DFT results

## Ir$_{4}$Si$_{5}$ (P2$_{1}$/m)
DFT-r2SCAN results
D$_{calc}$: 11.58 g/cm^3
formation energy ΔE$_{cp}$ relative to the most competing phases: -4 meV/atom
cohesion energy: 6.48 eV atom⁻¹
density of states at the Fermi level: 0.14 per eV per atom

## silver selenate (Fddd)
r²SCAN+rVV10 results
magnetic moment: 0.00 μ_B/atom

## SrMg9Al3 (C2/m)
DFT-PBEsol results
theoretical VBM–CBM gap: 0.00 eV

## KIn$_{2}$Sn$_{3}$ (P-3m1)
r²SCAN+rVV10 results
volume: 29.7 Å^3/atom

## CaIn$_{2}$N$_{2}$ (R-3m)
phonons at Γ and the response to a field (r²SCAN) results
static permittivity entered in the AMSET transport calculation: 17.3
ħω_po: 65 meV

## trigonal Sc2NaAsTe2 (P-3m1), spin polarization neglected
DFT-r2SCAN results
E$_{f}$: -1.44 eV atom⁻¹

## Rh6In2Si (Fm-3m), (311) surface
DFT-r2SCAN results
specific surface energy: 1.50 J/m2

## huanzalaite (magnesium tungstate)
TASK results
TASK-calculated energy separation between the lowest direct gap and the fundamental gap: 0.07 eV

## Ca$_{2}$Hf$_{7}$O$_{16}$ (R-3), gap: HSE06, wavelength: 589, thickness: 500
r²SCAN with independent particles and HSE06's gap, at 589 nm results
index of refraction at λ = 589 nm (if hν is below the direct bandgap): 2.036
refractive-index anisotropy Δn at 589 nm (when below the direct energy gap): 0.028

## Sr$_{2}$Pb$_{2}$CuFeO$_{6}$ (Pnc2)
r²SCAN+U results
volume: 15.6 Å^3/atom
experiment: volume 15.34 Å³/atom (diffraction)

## BiCuTe2 (P3m1)
DFT-HSE06 results
theoretical direct band gap: 1.04 eV

## CuTi4Se8 (C2/m)
r²SCAN+rVV10, with independent particles results
thin-film extinction coefficient (k) at λ = 365 nm: 1.86
thin-film refractive index (n) at λ = 365 nm: 3.06

## hexagonal lanthanum oxysulfide (P-3m1)
DFT-HSE06 results
volume: 19.7 Å^3/atom
experiment: volume 19.70 Å³/atom (diffraction)

## Sr2ZnIrO6 (I4/m)
DFT-r2SCAN results
theoretical direct band gap: 0.86 eV

## AgAsSe (Pnma)
DFT-r2SCAN results
E$_{f}$: -0.09 eV atom⁻¹

## NaRh$_{6}$Sb$_{4}$ (P-6m2)
Meep, on r²SCAN+rVV10 results
polarization extinction ratio (PER) of the wire grid at 193 nm: 20.4 dB
optical transmission through the wire-grid polarizer (WGP) at 193 nm: 27 %